First-principles data

- Pb4Sn4SeS5Te2 (space group Fmm2, no. 42): PBEsol atomic volume 27.2 A^3/atom
- WNiP (space group P-62m, no. 189): MACE-MPA-0 (machine-learned potential) atomic volume 12.2 A^3/atom
- MnCu2In (space group Fm-3m, no. 225): r²SCAN atomic volume 14.7 A^3/atom [measured: volume = 15.02 Å³/atom (diffraction)]
- Cd3Hg2STe4 (space group P1, no. 1): PBEsol (remark: doubtful: it relaxed to a cell whose proportions differ from the given one's by over 8%) atomic volume 32.2 A^3/atom
- Sc8Se6TeS5 (space group P2/m, no. 10): r2SCAN+D3(BJ) atomic volume 23.4 A^3/atom
- Hf2Pt2AlSb (space group I-42d, no. 122): PBEsol atomic volume 20.2 A^3/atom
- K3RbCdP2 (space group R3m, no. 160): r²SCAN atomic volume 37.3 A^3/atom
- RuAl8 (space group I4/mmm, no. 139): PET-OMat-S (machine-learned potential) atomic volume 15.6 A^3/atom
- CsKAcBiTe4 (space group P2/m, no. 10): revPBE0 atomic volume 43.3 A^3/atom
- InPS2Se2 (space group C2): PBEsol atomic volume 25.6 A^3/atom
- In2NbVO8 (space group Amm2, no. 38): HSE06 atomic volume 14.3 A^3/atom
- Al5InGa2Te4Se4 (space group Pm, no. 6): r2SCAN+D3(BJ) atomic volume 28.3 A^3/atom
- Pt3Ni5 (space group R3m, no. 160): PBEsol atomic volume 12.5 A^3/atom
- CaMgLa2 (space group P4mm, no. 99): PBEsol atomic volume 32.9 A^3/atom
- Pd8Au (space group C2/m, no. 12): EAM (force field) atomic volume 15.0 A^3/atom
- MgHgZn2Te3Se (space group P1, no. 1): HSE06 atomic volume 30.0 A^3/atom